Simulation summary

Compound; Symmetry; Case; Method; Remark; Result; measured
LiRuIn₂; Fm3̄m; -; DFT (PBE); -; V/N 17 Å^3/atom; volume = 16.69 Å³/atom (diffraction)
GdN; Fm-3m; +0.5% biaxial strain in the (110) plane; DFT (PBE); -; V/N 16 Å^3/atom; unstrained GdN (Fm-3m): volume = 15.62 Å³/atom (diffraction)
ScGa2AlN4; P-42m; -; GLLB-SC; -; conduction-band effective mass 0.28 m0; -
Hf₂ZrTaSe₈; P2/m; ε_[010] = +1%, uniaxial; DFT-LDA; doubtful; density of states N(E) averaged over approximately E_F ± 0.4 eV 0.280 states/eV per atom; -
GaAl; Pm-3m; -; DFT-LDA; -; computed band gap 0.0 eV; -
MgZnSn₂O₆; R3; cell parameters taken from MgZnGe₂O₆; r2SCAN meta-GGA; -; computed smallest direct gap 3.446 eV; -
Pb₂BiTaO₆; Amm2; +2.4% (001) biaxial strain, out-of-plane dimension fixed; SevenNet-0 (machine-learned potential); -; "energy difference ΔE with respect to the unstrained lattice 9.600 meV atom⁻¹; mean in-plane stress (negative in compression) 3.471 GPa"; -
Bi₂S₃; Pnma; ε_[010] = +2%, uniaxial; HSE06 hybrid DFT; -; computed band gap 1.8 eV; unstrained Bi2S3 (orthorhombic, Pnma): band gap = 1.3 eV
PbVCO; P3m1; sheared by +0.75% between the [11̄00] and [0001] axes; DFT (PBEsol); -; "density of states at the Fermi level 0.199 states/eV per atom; mean Fermi velocity ⟨v_F⟩ 5.228 10⁵ m/s; energy difference ΔE with respect to the unstrained lattice 0.022 meV atom⁻¹; shearing stress 0.050 GPa"; -
AgInSn₂; P6̄m2; -; SCAN; doubtful; density of states N(E) averaged over approximately E_F ± 0.2 eV 0.405 states/eV per atom; -
Se; P3₁21; -; DFT (PBEsol); -; incompressibility 29 GPa; bulk modulus = 7.9 GPa (298 K, isothermal, crystalline)
LuLaCrGa₆; F4̄3m; -; PET-OMat-S (machine-learned potential); -; V/N 19 Å^3/atom; -